Simulation summary

With evGW@r2SCAN, we obtain for trigonal Ba₂SrZr₂TiO₉ [P-3m1] a theoretical smallest direct gap of 5.245 eV.
With r2SCAN, we obtain for cubic Rb₂LiGaF₆ [Fm-3m] (at the lattice parameters of K₂LiGaF₆) a theoretical smallest direct gap of 7.776 eV.
With TASK, we obtain for monoclinic CuHgInTe₃ [Cm] a theoretical smallest direct gap of 0.265 eV.
Calculations on tetragonal AsPO₄ [I4₁/a] (pressurized to 6 GPa) with HISS yield a theoretical smallest direct gap of 5.378 eV.
With LDA, we obtain for tetragonal ordered CdSe₀.₅Te₀.₅ [P-4m2] (+2% [100] uniaxial strain) a theoretical smallest direct gap of 0.311 eV.
With HSE12, we obtain for monoclinic PbSbSe₂I [C2/m] a theoretical smallest direct gap of 1.733 eV.
Calculations on tetragonal La₂Ti₂O₅Se₂ [I4/mmm] with HSE06 yield a theoretical smallest direct gap of 1.309 eV and a median energy of the optical transitions of 6.293 eV.
With r2SCAN+D4, we obtain for C3H6N2S [P21/c] (at 1 GPa) (remark: doubtful: the cells may differ in a second way, such as a distortion that only some of them made, so their differences needn't come from the stated change) a theoretical smallest direct gap of 3.834 eV.
Calculations on cubic ZrRuFeSi [F-43m] with PBEsol yield a theoretical smallest direct gap of 0.305 eV.
With r2SCAN+D4, we obtain for monoclinic C₆H₁₀Se₆ [C2] (pressurized to 6 GPa) a theoretical smallest direct gap of 1.051 eV.
Calculations on pyrite-type GeN₂ (-3% [111] uniaxial strain) with HSE06 yield a theoretical smallest direct gap of 4.823 eV, a median energy of the optical transitions of 10.61 eV, an energy relative to the unstrained cell of 16.07 meV/atom and a uniaxial stress, positive in tension of -20.12 GPa.
With DD-r2SCANH, we obtain for orthorhombic CH₃GeNO [Pnma] (pressurized to 6 GPa) a theoretical smallest direct gap of 8.186 eV.
With HSE06+D3, we obtain for trigonal ordered In₀.₅Ga₀.₅S [P3m1] (at the lattice parameters of InGaSe₂) a theoretical smallest direct gap of 1.472 eV, a shear modulus (Hill average) of 10.45 GPa, a Young's modulus (Hill average) of 23.57 GPa, an elastic constant C11 of 62.22 GPa, an elastic constant C12 of 8.01 GPa and an elastic constant C13 of -0.66 GPa.
Calculations on Cs3KAg2As2 [Pm] (on the lattice of Cs3KAg2P2) with LDA yield a theoretical smallest direct gap of 0.904 eV.
Calculations on tetragonal Sr₄Hf₃O₁₀ [I4/mmm] (ε_biax = -0.5% in the (110) plane) with HSE06 yield a theoretical smallest direct gap of 5.527 eV.
Calculations on tetragonal BeCu₂GeS₄ [I-4] (ε_biax = -0.5% in the (001) plane) with HSE06 yield a theoretical smallest direct gap of 2.548 eV, a median energy of the optical transitions of 7.056 eV, an energy relative to the unstrained cell of 0.332 meV/atom and a mean in-plane stress, positive in tension of -0.582 GPa.
With HISS, we obtain for monoclinic In₃Bi₃Te₅Se [Cm] a theoretical smallest direct gap of 0.743 eV.
Calculations on C6BrCl2N3O6 [C2] (at 1.5 GPa) with r2SCAN+D3(BJ) yield a theoretical smallest direct gap of 2.748 eV.
With M06-HF, we obtain for orthorhombic Li₆TaBiO₈ [Fmm2] (-3% [010] uniaxial strain) a theoretical smallest direct gap of 10.37 eV.
With SCAN0, we obtain for AuCd2GaS4 [I-42m] a theoretical smallest direct gap of 2.228 eV.
Calculations on orthorhombic CsAlSe₂ [Immm] (pressurized to 8 GPa) with LDA yield a theoretical smallest direct gap of 2.535 eV.
Calculations on trigonal SrGaSiH [P3m1] (ε_biax = -1.2% in the (10-10) plane) with evGW0@r2SCAN yield a theoretical smallest direct gap of 1.766 eV.
Calculations on monoclinic C₁₄H₈N₂ [P2₁] (pressurized to 3 GPa) with LDA (remark: doubtful: this method may have relaxed the cell to another structure than the given one) yield a theoretical smallest direct gap of 2.364 eV.
With r2SCAN+D3(BJ), we obtain for orthorhombic CH₃SnNO [Pnma] a theoretical smallest direct gap of 5.186 eV.
Calculations on C10H10AuN2S8 [P-1] with TASK yield a theoretical smallest direct gap of 0.336 eV.
With r2SCAN, we obtain for C6F15P [R-3] (at 3 GPa) a theoretical smallest direct gap of 5.148 eV.
In experiments on GeO2 (rutile, P42/mnm), the band gap is 4.68 eV (10 K, optical absorption). Calculations on β-cristobalite-type GeO₂ [I-42d] with mBJ+SOC yield a theoretical smallest direct gap of 6.805 eV.
Experiment gives unstrained SrAl2O4 (P21) a band gap of 6.5 eV. Calculations on alpha-SrAl₂O₄ (ε_biax = -1.5% in the (010) plane) with HSE06 yield a theoretical smallest direct gap of 6.137 eV and a median energy of the optical transitions of 13.15 eV.
With PBEsol+SOC, we obtain for cubic double perovskite Ba₂UZnO₆ (ε_biax = +3% in the (001) plane) a theoretical smallest direct gap of 1.453 eV.
Calculations on orthorhombic CdZn₂STe₂ [C222] (+2% biaxial strain in (001), no Poisson relaxation) with HSE06 yield a theoretical smallest direct gap of 0.749 eV, an energy relative to the unstrained cell of 7.170 meV/atom and a mean in-plane stress, positive in tension of 2.209 GPa.
Calculations on orthorhombic Pb₂Ga₂O₅ [Immm] (at the lattice parameters of Pb₂Al₂O₅) with HSE06 yield a theoretical smallest direct gap of 3.145 eV.
Calculations on orthorhombic ordered HgS₀.₅Te₀.₅ [Pmc2₁] (at the lattice parameters of Pb₂STe) with PBE0-1/3 yield a theoretical smallest direct gap of 1.574 eV.